Calculated properties

With PBE+D3(BJ), we obtain for CsCl-type CsBr (space group Pm-3m) (at 3 GPa) a m_e* of 0.50 m_0. With DFT (r2SCAN), we obtain for Cd4SSeTe2 (space group Pm) (remark: doubtful: it includes the strain energy of another functional's geometry) an E_f of -0.6 eV/atom. With DFT (LDA), we obtain for CdCs2Se2O6 (space group R-3m) (biaxially strained by -1.5% in the (10-10) plane) a m_e* of 0.62 m_0. With DFT (PBEsol), we obtain for GaSc2N3 (space group I4/mmm) a C33 of 366.3 GPa, a C44 of 155.4 GPa, a Poisson's ratio from the Hill-averaged bulk and shear moduli of 0.220, a polycrystalline longitudinal sound velocity of 8.792 km/s, a polycrystalline transverse sound velocity of 5.268 km/s and a θ_D from the mean sound velocity of 787.1 K. With DFT (r2SCAN), we obtain for NiRuGeSi (space group Pmn21) (-1% uniaxial strain parallel to [100]) a V/N of 13 Å3/atom. Calculations on rock-salt CsH (space group Fm-3m) with DFT (PBEsol) yield a V/N of 31 Å3/atom. In the lab, it shows a volume of 32.40 Å³/atom (diffraction). Calculations on ilmenite-type lithium tantalate with r2SCAN0 yield a calculated band gap E_g of 7.2 eV. Experimentally, LiTaO3 (R3c) has a band gap of 4.5 eV (UV absorption edge). Calculations on PbGe4Se2Te3 (space group Cm) with DFT (PBEsol) (remark: doubtful: the gap is so narrow that the bands may be inverted) yield a m_e* of 0.14 m_0. Calculations on GaAuCl4 (space group C2/m) with DFT (LDA) yield a m_e* of 0.46 m_0. Calculations on Ge4SSe3 (space group Cc) with DFT (PBE) yield a m_e* of 0.24 m_0. With DFT (PBEsol), we obtain for Pb4SSe2Te (space group Pmm2) a distance from Pb to its farthest first-shell neighbor of 3.278 Å. Calculations on Ru2SrBaO6 (space group P4/mmm) (ε = +2% along [110], all other strain components zero) with SevenNet-0 (machine-learned potential) yield a strain energy of 3.319 meV per atom and an applied uniaxial stress (σ > 0 for tension) of 4.038 GPa. Calculations on matlockite-type BaFCl with SevenNet-l3i5 (machine-learned potential) yield a Hill-averaged shear modulus G_H of 15.68 GPa, a Hill Young's modulus E_H of 41.31 GPa, a C11 of 64.39 GPa, a C12 of 19.54 GPa, a C13 of 30.03 GPa and a C33 of 51.66 GPa. Experimentally, it has a C11 of 71.9 GPa (sound velocities), a C12 of 28.2 GPa (sound velocities), a C13 of 31.9 GPa (sound velocities) and a C33 of 65.6 GPa (sound velocities). Calculations on α-gallium orthophosphate (biaxially strained by +3.6% in the (0001) plane) with DFT (PBE) yield a calculated band gap E_g of 4.8 eV. Experimentally, unstrained GaPO4 (P3121) has a band gap of 7.1 eV. Calculations on LiMgN (space group Pnma) with DFT (PBEsol) yield an E_f of -0.7 eV/atom. Calculations on RuHfN (space group Pm) with DFT (LDA) yield a mean density of states in a window of roughly ±0.4 eV centred on E_F of 0.585 states/eV per atom. Calculations on Mg3CdZn2S6 (space group P3m1) with MACE-MPA-0+D3(BJ) (machine-learned potential) yield a softest optical mode frequency at q = 0 (negative if unstable) of 27.35 cm⁻¹. With DFT (PBEsol), we obtain for zinc germanium nitride (ZnGeN2) (space group R3m) a bulk modulus B_0 of 163 GPa. Calculations on Sr3CaFe4O8 (space group Pmmm) with PBE+U yield a unit-cell parameter a of 3.419 Å, a b lattice parameter of 4.049 Å and a lattice parameter c of 16.19 Å. Calculations on Sr2AgCrO4 (space group P4/mmm) with revPBE (remark: not the ground state) yield a mean density of states in a window of roughly ±0.2 eV centred on E_F of 0.239 states/eV per atom, a spin polarization around the Fermi energy of 77.03 % and a highest spin moment of any atom of 2.817 μ_B. Calculations on TaW7 (space group Cmmm) with GFN1-xTB (tight binding) yield a Hill-averaged shear modulus G_H of 139.0 GPa, a Hill Young's modulus E_H of 357.9 GPa, a Poisson's ratio from the Hill-averaged bulk and shear moduli of 0.288, a polycrystalline longitudinal sound velocity of 5.106 km/s, a polycrystalline transverse sound velocity of 2.787 km/s and a θ_D from the mean sound velocity of 359.7 K. Calculations on CuAgPdSb (space group P3m1) with PET-OMAD-S (machine-learned potential) yield a softest optical mode frequency at q = 0 (negative if unstable) of 78.37 cm⁻¹. Calculations on Zr4CN (space group P2/c) with SevenNet-0 (machine-learned potential) (remark: without LO-TO splitting) yield a maximum zone-center phonon frequency (no LO-TO splitting) of 579 cm⁻¹. With DFT (r2SCAN), we obtain for HgMg5O6 (space group C2/m) (remark: doubtful: it includes the strain energy of another functional's geometry) an E_f of -2.5 eV/atom.